First-principles data

Q: What does r²SCAN give for tetragonal CuBiOSe in P4/nmm?
A: The longitudinal elastic wave velocity is 3.85 km/s, the transverse acoustic velocity is 1.94 km/s and the Debye temperature is 248 K.
As measured, CuBiOSe (P4/nmm) has a longitudinal speed of sound of 3290 m/s (298 K), a transverse speed of sound of 1900 m/s and a Debye temperature of 243 K (polycrystal, from elastic constants, from ultrasonic speeds of sound).

Q: What does r²SCANh give for trigonal FeBr2 in P-3m1?
A: The volume per atom is 26.7 A^3/atom.
In the lab, it shows a volume of 25.63 Å³/atom (293 K, diffraction).

Task: estimate the r²SCAN result for rutile MnF2.
Answer: compression modulus 98 GPa
When it is measured, the bulk modulus is 88.47 GPa (rutile, 300 K, isothermal, Hill average of single-crystal constants, pulse ultrasonic).

Task: estimate the RPBE result for tetragonal Au2LaGe2 in I4/mmm.
Answer: cell length a 4.538 Å and cell length c 10.689 Å
When it is measured, a = 4.422, c = 10.45 Å (ThCr2Si2-type tetragonal, 300 K, powder XRD).